Calculated properties

rhombohedral Na3Cu3P2 (R-3m, no. 166) by HSE06 hybrid DFT => theoretical lowest direct bandgap 1.33 eV
SrCeO3 (Pnma) by DD-r2SCANH with spin-orbit coupling => theoretical band gap Eg 4.63 eV
tetragonal Ba2AgCuO4 (I4/mmm, no. 139) by r2SCAN meta-GGA => total magnetic moment per atom 0.00 μB per atom
YbPtGe (Pnma) by r2SCAN meta-GGA => total magnetic moment per atom 0.00 μB per atom [experimental value: saturation moment per atom = 0.3667 μB (single crystal, along c, magnetization at 2 K)]
Mg2TiO4 (Cmmm) by r2SCAN meta-GGA => V/N 10.7 A^3/atom
tetragonal BaSO4 (barium sulphate) (I41/amd, no. 141) by r2SCAN meta-GGA (remark: without LO-TO splitting) => highest Γ-point phonon frequency 1149 1/cm [experimental value: BaSO4 (Pnma): highest zone-centre phonon = 1166 cm⁻¹ (295 K, Raman spectroscopy)]
tetragonal Ca2RhH6 (P4mm, no. 99) by r2SCAN meta-GGA => total magnetic moment per atom 0.00 μB per atom
tetragonal MgGa2 (I41/amd, no. 141) by r2SCAN meta-GGA => planar-surface αs 12 %, negative of the ratio of the real to the imaginary part of the permittivity at 300 nm 3.35, reflectivity at 300 nm 86 %, visible light transmittance of a film 10 nm thick 12 %